{"formula": "monoclinic BaSiS3", "sg": "C2/m", "case": "using the BaSiSe3 cell parameters", "xc": "revM11", "calculated band gap Eg [eV]": 8.84}
{"formula": "tetragonal TaAs", "sg": "I41md", "case": "under uniaxial strain of +1.5% in the [001] direction", "measured": "TaAs (I41md): highest zone-centre phonon 261 cm⁻¹ (at room temperature, by polarised Raman scattering, on a single crystal)", "xc": "AM05", "remark": "without LO-TO splitting", "top zone-centre optical mode [cm⁻¹]": 259}
{"formula": "orthorhombic K2NaLiZn2Se4", "sg": "C222", "xc": "PET-OMAD-S (machine-learned potential)", "lowest zone-center optical phonon frequency (negative if imaginary) [cm⁻¹]": 61.96}
{"formula": "TiV2Au", "sg": "F-43m", "case": "on the lattice of TiV2Ir", "xc": "HSE06", "calculated band gap Eg [eV]": 0.00}
{"formula": "SrCaTi2N4", "sg": "P4mm", "xc": "SevenNet-l3i5 (machine-learned potential)", "cell volume per atom [Å³/atom]": 14.2}
{"formula": "cubic Rb2CaCdF6", "sg": "Fm-3m", "xc": "rev-vdW-DF2", "hole effective mass mh* harmonically averaged over directions [m_e]": 1.588}
{"formula": "tetragonal SnGeO4", "sg": "I-4m2", "case": "-2.4% isotropic strain within the (001) plane", "xc": "evGW@r²SCAN", "calculated band gap Eg [eV]": 4.21}
{"formula": "tetragonal GaAsS4", "sg": "I-4", "xc": "LDA", "remark": "doubtful: it relaxed to a cell whose proportions differ from the given one's by over 8%", "conduction-band effective mass [m_e]": 0.58}
{"formula": "trigonal SnGeC6", "sg": "P3m1", "xc": "PBEsol", "cell volume per atom [Å³/atom]": 9.6}
{"formula": "tetragonal InAl2P2Bi", "sg": "I-4m2", "xc": "PET-OMat-S (machine-learned potential)", "elastic stiffness c44 [GPa]": 40.02, "Poisson's ratio (Voigt–Reuss–Hill average)": 0.267, "longitudinal wave velocity of the polycrystalline aggregate [km/s]": 4.603, "transverse acoustic velocity vT in polycrystalline form [km/s]": 2.595, "Debye temperature ΘD from the average sound velocity [K]": 288.6}
{"formula": "orthorhombic Cd4HgS3Se2", "sg": "Imm2", "xc": "HSE06", "calculated smallest direct gap [eV]": 1.403}
{"formula": "trigonal Mg2ZnAs2", "sg": "P3m1", "case": "-2.25% isotropic strain within the (0001) plane", "xc": "HSE12s", "calculated smallest direct gap [eV]": 1.790}